Task: estimate the DFT-PBE result for the (110) surface of NbZrCN (P4/mmm) (9.0 Å film).
Answer: work function 2.95 eV

Task: estimate the MS2 result for the (11-20) surface of HfZr (P-6m2) (9.5 Å film).
Answer: work function 3.17 eV

Q: What does PET-OMAD-S (machine-learned potential) give for AlInB3N5 (Cm)?
A: The bulk modulus is 258 GPa.

Q: What does PBEsol+D3 give for Ga4Al2As3P3 (P1)?
A: The mean electron mass is 0.19 m_e.

Task: estimate the DFT (r2SCAN) result for scotlandite (lead sulfite).
Answer: volume 14.7 Å³/atom
As measured, it has a volume of 14.77 Å³/atom (diffraction).

Q: What does DFT (r2SCAN) give for the (110) face of CoPtNi (I4mm) (d_slab = 9.3 Å)?
A: The density of states within about 0.2 eV of the Fermi level is 0.924 states/eV per atom, the spin polarisation near the Fermi level is -67.57 % and the largest spin moment on one atom is 2.182 μB.

Task: estimate the DFT (LDA) result for chromium monosilicide (P6_3/mmc).
Answer: net moment 0.83 μB/atom

Q: What does DFT-PBE give for BiTiO3 (P4mm)?
A: The density of states within about 0.4 eV of the Fermi level is 0.507 states/eV per atom.

Q: What does DFT (LDA) give for the (001) surface of PaC2 (I4/mmm) (15.2 Å film)?
A: The work function is 4.74 eV.

Task: estimate the DFT-PBE result for the (110) face of HfTa2Mo2C5 (C2/m) (d_slab = 11.9 Å).
Answer: density of states within about 0.2 eV of the Fermi level 0.361 states/eV per atom

Task: estimate the DFT (r2SCAN) result for the point defect Ge_{As} in In2AlP2As (P3m1) (site fraction 1/4).
Answer: lattice constant a 4.097 Å, lattice constant c 10.22 Å, mean distance from the doped site to its 4 nearest neighbours 2.588 Å and change in volume per atom -0.071 %

Q: What does PET-OMAD-S (machine-learned potential) give for TaV5N6 (P-62m)?
A: The volume is 8.7 Å³/atom.

Q: What does PBE+D3(BJ) give for the (10-11) surface of ilmenite NaSbO3 (R-3) (18.0 Å film)?
A: The ionization energy is 6.30 eV.

Task: estimate the PBE+D3(BJ) result for a two-dimensional crystal of MoSeTe (P2_1/m) (2-layer slab).
Answer: density of states within about 0.2 eV of the Fermi level 0.329 states/eV per atom

Q: What does DFT-PBE give for the (110) face of Rh2CdPb3 (Fmm2) (d_slab = 7.5 Å)?
A: The mean distance to the nearest neighbour is 2.775 Å, the distance between the film's outermost nuclei is 6.804 Å and the shortest distance between two atoms is 2.701 Å.

Task: estimate the DFT-PBE result for the (110) face of lithium hydride (Fm-3m) (d_slab = 11.4 Å).
Answer: surface energy 0.73 J/m2

Task: estimate the DFT-PBE result for Mg2CdPr (Fm-3m).
Answer: net moment 0.61 μB/atom

Q: What does DFT-PBEsol give for the (100) face of Si3GeSn2 (Imm2) (6.1-Å-thick slab passivated with hydrogen)?
A: The ionization energy is 4.54 eV.

Q: What does PBE+U give for a neutral O interstitial in Mo6InAs (Pm-3) (32-atom cell)?
A: The density of states within about 0.4 eV of the Fermi level is 0.552 states/eV per atom.

Task: estimate the GLLB-SC result for MgCdCl4 (P2/c) (remark: doubtful).
Answer: hole mass (harmonic mean over directions) 2.734 m_e

Task: estimate the DFT (LDA) result for rutile titanium dioxide (P4_2/mnm).
Answer: lattice constant a 4.555 Å, lattice constant c 2.923 Å, density 4.374 g/cm³, mean distance to the nearest neighbour 1.932 Å and shortest distance between two atoms 1.932 Å
Measurements on TiO2 (P42/mnm) find a = 4.593, c = 2.961 Å (rutile) and a density of 4.25 g/cm³ (rutile).

Task: estimate the DFT (LDA) result for the neutral point defect V_{Si} in dihafnium silicide (I4/mcm) (24-atom host supercell).
Answer: mean outward shift of the defect site's first shell of neighbours -0.006 Å and largest shift of a host atom 0.038 Å

Task: estimate the DFT (r2SCAN) result for the (100) surface of Zr3Si2 (P4/mbm) (7.1 Å film).
Answer: density of states within about 0.2 eV of the Fermi level 1.018 states/eV per atom

Q: What does SCAN give for Cd2HgSTe2 (Imm2) (remark: doubtful: it includes the strain energy of another functional's geometry)?
A: The energy of formation is -0.39 eV/atom.